First-principles data

Ag3NpO4 (No. 69) by LDA+U -> highest spin magnetic moment among all atomic sites 1.754 μB
Xe (Fm-3m), at 4 GPa by rVV10 -> volume per atom 41 A^3/atom
MnB2 (P6/mmm) by r²SCAN -> DOS near E_F (about ±0.4 eV) 0.144 states/eV per atom, highest spin magnetic moment among all atomic sites 2.993 μB, orbital magnetic moment μ_L of the most magnetic species 0.005 μB [experimental value: ordered moment 2.6 μB (powder, for Mn, neutron diffraction)]
Föppl-structure LiO by GLLB-SC (remark: doubtful) -> m_h* (harmonic average over directions) 3.446 m_0
Sr3MoSe6 (No. 12) by PET-MAD-S 1.6 (machine-learned potential) (remark: without LO-TO splitting) -> top zone-centre optical mode 226 cm-1
NiCu4S5 (No. 82) by BEEF-vdW -> formation enthalpy -0.2 eV per atom
face-centered cubic Al, +1.12% [001]/[110] shear strain by AM05 -> DOS near E_F (about ±0.2 eV) 0.380 states/eV per atom, average Fermi velocity 14.76 10⁵ m/s
SnMo2Se2Te4 (No. 156) by r2SCAN+rVV10 -> volume per atom 27 A^3/atom
Li2MnSiSe4 (No. 121), biaxially strained by +2.25% in the (001) plane by PBEsol -> conduction-band effective mass 1.44 m_0
SrMg2Ir4Si4 (No. 121), -3% [100] uniaxial strain, lateral dimensions fixed by vdW-DF-cx -> DOS near E_F (about ±0.4 eV) 0.375 states/eV per atom
niccolite (NiAs), biaxially strained by -1.5% in the (10-10) plane by r²SCAN -> length of lattice vector c 4.933 angstrom, ρ_calc 7.992 g/cm3, average nearest-neighbor distance 2.418 angstrom, shortest As–neighbor distance in the first coordination shell 2.418 angstrom, first-shell As bond distance (max.) 2.424 angstrom, perpendicular strain ε_⊥ along the (10-10) normal 1.699 % [experimental value: unstrained NiAs (NiAs type, P63/mmc): a = 3.619, c = 5.049 Å; unstrained NiAs (hexagonal, P63/mmc): density 7.72 g/cm³]
TiRh4Zn2Ge (No. 123), biaxially strained by -2% in the (001) plane by WC -> DOS near E_F (about ±0.2 eV) 0.248 states/eV per atom
PdS (No. 194) by r²SCAN -> ρ_calc 7.074 g/cm3, average nearest-neighbor distance 2.533 angstrom, lattice constant a 3.604 angstrom, length of lattice vector c 5.778 angstrom, average distance from the S site to its 6 nearest neighbors 2.533 angstrom [experimental value: PdS (P42/m): density 6.7 g/cm³ (300 K)]
In2Al3N3P2 (No. 160), -1.5% axial strain in the [0001] direction by PBEsol -> DOS near E_F (about ±0.2 eV) 0.076 states/eV per atom, ΔE vs. the undeformed cell 2.446 meV per atom, axial stress under uniaxial loading (tensile positive) -3.328 GPa
CO2 (No. 60), external pressure of 1.5 GPa by LDA -> m_h* (harmonic average over directions) 2.234 m_0
Ag5SbS4 (No. 12), -2% axial strain in the [100] direction by SOGGA -> ΔE vs. the undeformed cell 1.907 meV per atom, axial stress under uniaxial loading (tensile positive) -1.537 GPa